Calculated properties

MnP-type FeAs by DFT-PBEsol → magnetic moment per atom 0.00 μB per atom
In4BP5 (Cm), +2% biaxial strain in the (001) plane by GFN1-xTB (tight binding) → cell volume per atom 23.7 Å^3/atom
3R-TaSe2, started as R3m (form 1) by rev-vdW-DF2 (remark: doubtful: it includes the strain energy of another functional's geometry) → total energy per atom referenced to the 2H (trigonal prismatic) polymorph -2.43 meV/atom
SnOHCl (Pmm2), on the lattice of TiOHCl by DFT-PBE → calculated E_g 0.00 eV
Ge2ZrSnO6 (P4/mmm) by DFT-PBE → formation energy from the elements -1.49 eV/atom
SnSiO4 (Cmmm), +1% biaxial strain in the (001) plane by DFT-PBEsol → lowest optical phonon frequency at Γ (imaginary shown as negative) 141.4 cm^-1, direction-averaged optical dielectric constant 4.124, n_∞ (orientational average) 2.031
RuNiSi4 (R-3m) by optB86b-vdW → cell volume per atom 14.2 Å^3/atom
Ta2Nb2VN5 (C2/m) by DFT-PBE → cell volume per atom 10.6 Å^3/atom
cubic HfO2 by DFT (LDA) → energy difference ΔE with respect to the P21/c phase 55.30 meV/atom
WGeSi (I4mm), -3% biaxial strain in the (001) plane by PET-MAD-S 1.6 (machine-learned potential) → elastic strain energy 35.74 meV/atom, average in-plane stress (σ_xx + σ_yy)/2 (tensile > 0) -14.56 GPa
YCo6Ge6 (P6/mmm) by DFT (LDA) → calculated E_g 0.00 eV
L12 Pt3In (Pm-3m) by CHGNet 0.3.0 (machine-learned potential) → cell volume per atom 16.6 Å^3/atom [experiment: volume 15.86 Å³/atom (diffraction)]